Computed values

With PBE+D3(BJ), we obtain for Cs2HgF4 (I4/mmm) (-1.5% biaxial strain in the (001) plane) a V/N of 22 Å^3/atom.
Calculations on Pb2S2SeSn2Te (No. 25) (+1% biaxial strain parallel to (001)) with PET-MAD-S 1.6 (machine-learned potential) yield a V/N of 30 Å^3/atom.
Calculations on CdS2Zn (No. 46) with PBE yield a V/N of 23 Å^3/atom.
Calculations on zinc blende ZnS (-2% biaxial strain parallel to (001)) with LDA yield a V/N of 18 Å^3/atom. Experiment gives unstrained ZnS (F-43m) a volume of 19.78 Å³/atom (diffraction).